{"formula": "intermetallic YAg4In", "sg": "F-43m, No. 216", "xc": "PBEsol", "remark": "without LO-TO splitting", "highest zone-center phonon frequency [cm⁻¹]": 255}
{"formula": "Tl2SnZn2Te4", "sg": "C2/m", "case": "on the lattice of Cs2SnZn2Te4", "xc": "PBEsol", "remark": "without LO-TO splitting", "highest zone-center phonon frequency [cm⁻¹]": 170}
{"formula": "ZnGa2SeSTe2", "sg": "P1, No. 1", "xc": "PBEsol", "remark": "without LO-TO splitting", "highest zone-center phonon frequency [cm⁻¹]": 315}
{"formula": "Al8NP7", "sg": "P-4m2, No. 115", "xc": "GFN1-xTB (tight binding)", "remark": "without LO-TO splitting", "highest zone-center phonon frequency [cm⁻¹]": 408}
{"formula": "monoclinic Ga2O3", "case": "-3% biaxial strain in the (001) plane", "xc": "PBEsol", "remark": "without LO-TO splitting", "highest zone-center phonon frequency [cm⁻¹]": 746, "expt.": "unstrained Ga2O3 (beta, monoclinic, C2/m): highest zone-centre phonon 767.3 cm⁻¹ (293 K, polarized micro-Raman)"}
{"formula": "W4S5Se3", "sg": "P3m1, No. 156", "case": "at 1.5 GPa", "xc": "CHGNet 0.3.0+D3(BJ) (machine-learned potential)", "remark": "without LO-TO splitting", "highest zone-center phonon frequency [cm⁻¹]": 436}
{"formula": "V2AlC MAX phase", "case": "-3% uniaxial strain along [11-20], other dimensions held", "xc": "PBEsol", "remark": "without LO-TO splitting", "highest zone-center phonon frequency [cm⁻¹]": 756}
{"formula": "GaPSSe3", "sg": "P1", "case": "+1.5% biaxial strain in the (001) plane, other dimensions held", "xc": "PBEsol", "remark": "without LO-TO splitting", "highest zone-center phonon frequency [cm⁻¹]": 498}
{"formula": "löllingite-type RuAs2", "case": "+3% uniaxial strain along [001]", "xc": "PBEsol", "remark": "without LO-TO splitting", "highest zone-center phonon frequency [cm⁻¹]": 302}
{"formula": "AlP", "sg": "P42/mnm", "xc": "LDA", "remark": "without LO-TO splitting", "highest zone-center phonon frequency [cm⁻¹]": 466}
{"formula": "intermetallic Ti2W", "sg": "I4/mmm, No. 139", "case": "-3% biaxial strain in the (001) plane", "xc": "EAM (force field)", "remark": "doubtful: it relaxed to a cell whose proportions differ from the given one's by over 8%; without LO-TO splitting", "highest zone-center phonon frequency [cm⁻¹]": 252}
{"formula": "Ag2ZnSiS4", "sg": "I-4, No. 82", "case": "+1.6% uniaxial strain along [110], other dimensions held", "xc": "PET-OMat-S (machine-learned potential)", "remark": "without LO-TO splitting", "highest zone-center phonon frequency [cm⁻¹]": 465}
{"formula": "KTlAu4Nb2S8", "sg": "Pm", "xc": "r2SCAN", "remark": "without LO-TO splitting", "highest zone-center phonon frequency [cm⁻¹]": 423}
{"formula": "calcium ruthenium lead oxide CaRuPb2O6", "sg": "R-3, No. 148", "xc": "HSE06", "remark": "without LO-TO splitting", "highest zone-center phonon frequency [cm⁻¹]": 692}
{"formula": "intermetallic V5Mo", "sg": "P-3m1, No. 164", "xc": "optB88-vdW", "remark": "without LO-TO splitting", "highest zone-center phonon frequency [cm⁻¹]": 272}
{"formula": "Ga3AlN3Sb", "sg": "P3m1, No. 156", "xc": "HSE06", "remark": "without LO-TO splitting", "highest zone-center phonon frequency [cm⁻¹]": 752}
{"formula": "neodymium strontium nitride Nd3SrN", "sg": "Pm-3m, No. 221", "xc": "HSE06", "remark": "without LO-TO splitting", "highest zone-center phonon frequency [cm⁻¹]": 132}
{"formula": "rubidium chromium sulfide RbCrS2", "sg": "R3m, No. 160", "case": "+1% biaxial strain in the (10-10) plane", "xc": "PBEsol", "remark": "without LO-TO splitting", "highest zone-center phonon frequency [cm⁻¹]": 312}
{"formula": "intermetallic HfPdPb", "sg": "F-43m, No. 216", "xc": "r2SCAN", "remark": "without LO-TO splitting", "highest zone-center phonon frequency [cm⁻¹]": 176}
{"formula": "CaO", "sg": "F-43m", "xc": "PBEsol", "remark": "without LO-TO splitting", "highest zone-center phonon frequency [cm⁻¹]": 382, "expt.": "CaO (Fm-3m): highest zone-centre phonon 295 cm⁻¹ (infrared dielectric response)"}
{"formula": "Cd2Ge2AsP3", "sg": "C2, No. 5", "case": "+2% uniaxial strain along [100], other dimensions held", "xc": "HSE06", "remark": "without LO-TO splitting", "highest zone-center phonon frequency [cm⁻¹]": 370}
{"formula": "PtAu3", "sg": "P4/mmm", "case": "on the lattice of NiAu3", "xc": "EAM (force field)", "remark": "without LO-TO splitting", "highest zone-center phonon frequency [cm⁻¹]": 153}
{"formula": "CuBC4N4", "sg": "P-43m, No. 215", "case": "-2.4% biaxial strain in the (001) plane", "xc": "r2SCAN+D4", "remark": "without LO-TO splitting", "highest zone-center phonon frequency [cm⁻¹]": 2323}
{"formula": "Cs2NaCdF6", "sg": "Fm-3m", "case": "+2.4% biaxial strain in the (001) plane", "xc": "PET-MAD-S 1.6 (machine-learned potential)", "remark": "without LO-TO splitting", "highest zone-center phonon frequency [cm⁻¹]": 434}